Compound  Symmetry  System  Method  Theoretical bandgap [eV]  lab value
rhombohedral WTa3B3  R3m  +2.25% strain along [0001], no Poisson relaxation  DFT-r2SCAN  0.00  -
monoclinic BiBaBS4  C2/m  -  DFT-HSE06  2.94  band gap 2.34 eV (experimental value quoted from Geng et al.)
rhombohedral Al7N2P3As2  R3m  -  DFT-r2SCAN  0.00  -
orthorhombic Co2C  Pnnm  -2.25% uniaxial strain parallel to [100]  LAK  0.00  -